First-principles data

We ran HSE06 on NaLiZrSe3 (C2/m, #12) ((001) in-plane biaxial strain of -1.6%) (remark: without LO-TO splitting) and found that its top zone-centre optical mode is 291 cm⁻¹. We ran r2SCAN on Ti5Ga (Cmmm, #65) (uniaxially strained by +1% along [001]) (remark: without LO-TO splitting) and found that its top zone-centre optical mode is 263 cm⁻¹. We ran PBEsol on ordered Mg0.25Zn0.25Cd0.5Te (Cm, #8) ((010) in-plane biaxial strain of -1.5%) (remark: without LO-TO splitting) and found that its top zone-centre optical mode is 263 cm⁻¹. When TaPtTl (F-43m) is calculated with PBEsol (remark: without LO-TO splitting), the top zone-centre optical mode is 170 cm⁻¹. We ran PBEsol on Mg3CdO4 (Pmm2) (remark: without LO-TO splitting) and found that its top zone-centre optical mode is 587 cm⁻¹. We ran PBEsol on WSTe (F-43m) (on the lattice of SnSTe) (remark: without LO-TO splitting) and found that its top zone-centre optical mode is 401 cm⁻¹. We ran PET-OMAD-S (machine-learned potential) on YLu3Zr2P6 (Amm2, #38) ((010) biaxial strain, ε∥ = +1.5%, ε⊥ = 0) (remark: without LO-TO splitting) and found that its top zone-centre optical mode is 338 cm⁻¹. When wurtzite GaN (P63mc) (-2.4% uniaxial strain along [1-100]) is calculated with r2SCAN (remark: without LO-TO splitting), the top zone-centre optical mode is 701 cm⁻¹. As measured, unstrained GaN (P63mc) has a highest zone-centre phonon of 692 cm⁻¹ (300 K, inelastic x-ray scattering). We ran MACE-MPA-0 (machine-learned potential) on In2Al5As4Sb3 (R3m, #160) (same cell size and shape as Ga2Al5As4Sb3) (remark: without LO-TO splitting) and found that its top zone-centre optical mode is 371 cm⁻¹. We ran MACE-MPA-0 (machine-learned potential) on TiCuB (Cmcm, #63) ((001) in-plane biaxial strain of -2.25%) (remark: without LO-TO splitting) and found that its top zone-centre optical mode is 708 cm⁻¹. When LaPtNiSi (R3m, #160) is calculated with PBEsol (remark: without LO-TO splitting), the top zone-centre optical mode is 348 cm⁻¹. We ran SevenNet-0 (machine-learned potential) on TaGe2 (P6222) (remark: without LO-TO splitting) and found that its top zone-centre optical mode is 216 cm⁻¹. When CsKPbF6 (P312) is calculated with PBEsol (remark: without LO-TO splitting), the top zone-centre optical mode is 481 cm⁻¹. When BaFe2SbAs (I4mm, #107) is calculated with r2SCAN (remark: doubtful: the cells may be in different spin or electronic states, so their differences needn't come from the stated change; without LO-TO splitting), the top zone-centre optical mode is 306 cm⁻¹. When YRhTe (F-43m, #216) is calculated with SevenNet-0 (machine-learned potential) (remark: without LO-TO splitting), the top zone-centre optical mode is 156 cm⁻¹. We ran r2SCAN on Mg4Bi6O13 (Amm2, #38) (remark: without LO-TO splitting) and found that its top zone-centre optical mode is 679 cm⁻¹. When CoPt3Ni4 (P4/mmm) is calculated with r2SCAN (remark: without LO-TO splitting), the top zone-centre optical mode is 246 cm⁻¹. When Ti3NbPd2 (P4/mmm) is calculated with PET-OMat-S (machine-learned potential) (remark: without LO-TO splitting), the top zone-centre optical mode is 266 cm⁻¹. We ran PBEsol on WRuPtNi (I-4m2) (remark: without LO-TO splitting) and found that its top zone-centre optical mode is 221 cm⁻¹. We ran PBEsol on Pt5GaP (P4/mmm, #123) (uniaxially strained by -3% along [110]) (remark: without LO-TO splitting) and found that its top zone-centre optical mode is 374 cm⁻¹. We ran PBEsol on Na2PbGeBr6 (R3, #146) (at 3 GPa) (remark: without LO-TO splitting) and found that its top zone-centre optical mode is 201 cm⁻¹. We ran PBEsol on Ti2TaW3 (Cmmm, #65) (remark: without LO-TO splitting) and found that its top zone-centre optical mode is 260 cm⁻¹. When LaNaOSe (P4/nmm, #129) is calculated with r2SCAN+D3(BJ) (remark: without LO-TO splitting), the top zone-centre optical mode is 463 cm⁻¹. We ran PET-OMat-S (machine-learned potential) on ordered CdSi0.5Ge0.5P0.5As1.5 (P1, #1) (same cell size and shape as Zn2SiGePAs3) (remark: without LO-TO splitting) and found that its top zone-centre optical mode is 484 cm⁻¹. We ran rVV10 on As3PS6 (Pm) (remark: without LO-TO splitting) and found that its top zone-centre optical mode is 412 cm⁻¹. When Ti6ZnSi (Pm-3, #200) is calculated with HSE06 (remark: without LO-TO splitting), the top zone-centre optical mode is 375 cm⁻¹. We ran PBEsol on ordered MgS0.8Te0.2 (I-4m2, #119) ((001) biaxial strain, ε∥ = +2.25%, ε⊥ = 0) (remark: without LO-TO splitting) and found that its top zone-centre optical mode is 358 cm⁻¹. We ran r2SCAN on TiPtAl2 (P4/mmm) (remark: without LO-TO splitting) and found that its top zone-centre optical mode is 392 cm⁻¹. When CaReF6 (R-3, #148) ((11-20) biaxial strain, ε∥ = +2%, ε⊥ = 0) is calculated with PET-OMat-S (machine-learned potential) (remark: without LO-TO splitting), the top zone-centre optical mode is 637 cm⁻¹. When MgZn2F6 (P-31m) is calculated with PBEsol (remark: without LO-TO splitting), the top zone-centre optical mode is 466 cm⁻¹. We ran PBEsol on TaW (Cmmm, #65) (remark: without LO-TO splitting) and found that its top zone-centre optical mode is 199 cm⁻¹. When Ir3Al5 (P2/m, #10) is calculated with PET-MAD-S 1.6 (machine-learned potential) (remark: without LO-TO splitting), the top zone-centre optical mode is 437 cm⁻¹.